DFT results

We ran PET-MAD-S 1.6 (machine-learned potential) on ordered Cs$_{0.5}$Rb$_{0.5}$NaSe$_{0.5}$Te$_{0.5}$ (P4mm) and found that its mean atomic volume is 35.3 Å^3/atom.
We ran DFT-r2SCAN on TiCu$_{4}$ (I4/m) and found that its formation energy is -0.09 eV atom⁻¹. In the lab, TiCu4 (Pnma) shows a formation enthalpy of -27.65 kJ/mol (calorimetry).
We ran DFT-HSE06 on LuSF (P4/nmm) and found that its maximum zone-centre phonon frequency ω$_{max}$ of the modelled cell is 385.5 cm^-1.
We ran PET-MAD-S 1.6 (machine-learned potential) on PtPd$_{2}$In (P4/mmm) and found that its incompressibility is 144 GPa.
When HfTa2Mo3C6 (P4/mmm) is calculated with PET-MAD-S 1.6 (machine-learned potential) (remark: without LO-TO splitting), the ω$_{max}$(Γ) is 658 cm^-1.
We ran DFT-PBEsol on HgCd3Se2Te2 (Cmm2) and found that its Voigt–Reuss–Hill shear modulus is 14.02 GPa, its Hill Young's modulus E$_{H}$ is 38.16 GPa, its ν$_{VRH}$ is 0.361, its polycrystalline longitudinal elastic wave velocity v$_{l}$ is 3.200 km s⁻¹, its polycrystalline shear wave velocity is 1.490 km s⁻¹ and its Debye temperature derived from elastic moduli is 158.6 K.
When TaGa$_{2}$Al$_{3}$ (P$\bar{4}$m2) is calculated with r2SCAN+SOC, the mean atomic volume is 16.7 Å^3/atom.
We ran DFT-HSE06 on CaZn$_{2}$P$_{2}$ (P$\bar{3}$m1) (uniaxial strain ε = +4.5% along [11$\bar{2}$0]) and found that its theoretical band-gap energy is 1.02 eV.
We ran DFT-r2SCAN on Ga$_{3}$BP$_{4}$ (P$\bar{4}$m2) (+1.5% isotropic strain within the (001) plane) and found that its minimum optical phonon frequency ω$_{min}$ at the Γ point (imaginary modes negative) is 96.46 cm^-1.
When YAgO (P4/nmm) is calculated with BLYP, the mean atomic volume is 19.6 Å^3/atom.
We ran DFT-r2SCAN on B2 CaO and found that its total energy with respect to the NaCl-type structure is 476.6 meV/atom.
When Ba2LaRuO6 (R-3) (+0.75% biaxial strain in the (0001) plane) is calculated with DFT-PBEsol (remark: not the ground state), the mean atomic volume is 15.4 Å^3/atom. In experiments on unstrained Ba2LaRuO6 (P-1), the volume is 15.59 Å³/atom (diffraction).